Simulation summary

Calculations on CH$_{3}$F$_{2}$NOS (space group P$\bar{1}$, No. 2) (at 1 GPa) with r2SCAN+D3(BJ) yield a volume per atom of 10.3 A^3/atom. Calculations on Ca$_{2}$Ni$_{2}$O$_{5}$ (space group P4/mmm, No. 123) with PET-OMAD-S (machine-learned potential) yield a volume per atom of 11.0 A^3/atom. Calculations on Ba2TlSbO6 (space group Fm-3m) (-1.5% biaxial strain in the (001) plane) with PBEsol yield a volume per atom of 14.6 A^3/atom. With HSE06, we obtain for Al$_{2}$SbP (space group I$\bar{4}$2d, No. 122) (at 1 GPa) a volume per atom of 25.4 A^3/atom. Calculations on Cu$_{4}$ScInAl$_{2}$S$_{4}$Se$_{4}$ (space group C2, No. 5) (-1% biaxial strain in the (100) plane) with CHGNet 0.3.0 (machine-learned potential) yield a volume per atom of 21.5 A^3/atom. With r2SCAN+SOC, we obtain for Ta$_{2}$WGe$_{2}$ (space group P4/mbm, No. 127) (+3% biaxial strain in the (001) plane) a volume per atom of 16.5 A^3/atom. With rev-vdW-DF2, we obtain for WS3 (space group Pbcn) (at 1.5 GPa) a volume per atom of 22.9 A^3/atom. Calculations on ZnMn2CrO6 (space group R3) with PBEsol yield a volume per atom of 9.5 A^3/atom. Calculations on V$_{5}$Se$_{4}$ (space group I4/m, No. 87) with PET-OMat-S (machine-learned potential) yield a volume per atom of 16.1 A^3/atom. With revPBE0, we obtain for perovskite SrNbNO$_{2}$ a volume per atom of 13.0 A^3/atom. With N12, we obtain for Nb$_{2}$CuAl$_{3}$ (space group R$\bar{3}$m, No. 166) a volume per atom of 14.7 A^3/atom. Calculations on Mn$_{3}$SO$_{8}$ (space group P2, No. 3) with PBEsol (remark: not the ground state) yield a volume per atom of 8.9 A^3/atom. With PBEsol, we obtain for LiAgAl2Sn2Se8 (space group Imm2) (+1.5% uniaxial strain along [001]) a volume per atom of 23.3 A^3/atom. With PBEsol, we obtain for Ag2P2S7 (space group C2/m) a volume per atom of 21.8 A^3/atom. Calculations on Ba$_{6}$SSe$_{3}$Te$_{2}$ (space group C2/m, No. 12) (-2.4% biaxial strain in the (100) plane) with PET-OMat-S+D3(BJ) (machine-learned potential) yield a volume per atom of 36.1 A^3/atom. Calculations on PbSn$_{4}$MgSe$_{6}$ (space group P2/m, No. 10) with PBEsol yield a volume per atom of 25.9 A^3/atom. With rev-vdW-DF2, we obtain for PbClI (space group P4/nmm, No. 129) a volume per atom of 30.5 A^3/atom. Calculations on B2 NiGa with LDA yield a volume per atom of 11.6 A^3/atom. Experimentally, NiGa (Pm-3m) has a volume of 12.02 Å³/atom (diffraction). With r2SCAN, we obtain for AgCu$_{6}$ (space group R$\bar{3}$m, No. 166) a volume per atom of 12.4 A^3/atom. Calculations on Ru$_{2}$B$_{3}$ (space group P6$_{3}$/mmc, No. 194) (at 10 GPa) with PET-MAD-S 1.6 (machine-learned potential) yield a volume per atom of 9.1 A^3/atom. In experiments on Ru2B3 (P63/mmc) at ambient pressure, the volume is 9.36 Å³/atom (diffraction). Calculations on Ba$_{2}$Se$_{3}$ (space group P$\bar{1}$, No. 2) with HSE06 yield a volume per atom of 34.1 A^3/atom. With PBEsol, we obtain for NiO (space group I4/m) a volume per atom of 10.3 A^3/atom. Measurements on NiO (Fm-3m) find a volume of 9.12 Å³/atom (diffraction). With r2SCAN, we obtain for Ca$_{2}$AuGaSe$_{4}$ (space group I$\bar{4}$2m, No. 121) a volume per atom of 29.6 A^3/atom. With r2SCAN+D3(BJ), we obtain for CHN$_{5}$O$_{3}$ (space group Cc, No. 9) a volume per atom of 10.9 A^3/atom. Measurements on CHN5O3 (Cc) find a volume of 11.22 Å³/atom (173 K, diffraction). Calculations on Rn (space group Im-3m) (at 3 GPa) with r2SCAN+D3(BJ) yield a volume per atom of 48.9 A^3/atom. With PBEsol, we obtain for karrooite (MgTi2O5) (space group Cmcm) (-1.6% biaxial strain in the (010) plane) a volume per atom of 11.1 A^3/atom. Experiment gives unstrained MgTi2O5 (Cmcm) a volume of 11.37 Å³/atom (diffraction). With r2SCAN+rVV10, we obtain for CrMn$_{2}$I$_{6}$ (space group C2/m, No. 12) a volume per atom of 33.5 A^3/atom. Calculations on Hf$_{2}$ZrGeO$_{8}$ (space group C2/m, No. 12) with r2SCAN yield a volume per atom of 11.7 A^3/atom. Calculations on CdZn3Se2Te2 (space group R3m) with MACE-MPA-0 (machine-learned potential) yield a volume per atom of 28.3 A^3/atom. With PBEsol, we obtain for Nd$_{2}$InGa (space group P4/mmm, No. 123) a volume per atom of 25.6 A^3/atom. With PBEsol, we obtain for Sb$_{2}$SO$_{5}$ (space group Cm, No. 8) (at 5 GPa) (remark: doubtful: it relaxed to a cell whose proportions differ from the given one's by over 8%) a volume per atom of 12.9 A^3/atom. With r2SCAN, we obtain for Cu$_{6}$SnO$_{8}$ (space group Fm$\bar{3}$m, No. 225) (at 6 GPa) a volume per atom of 12.3 A^3/atom.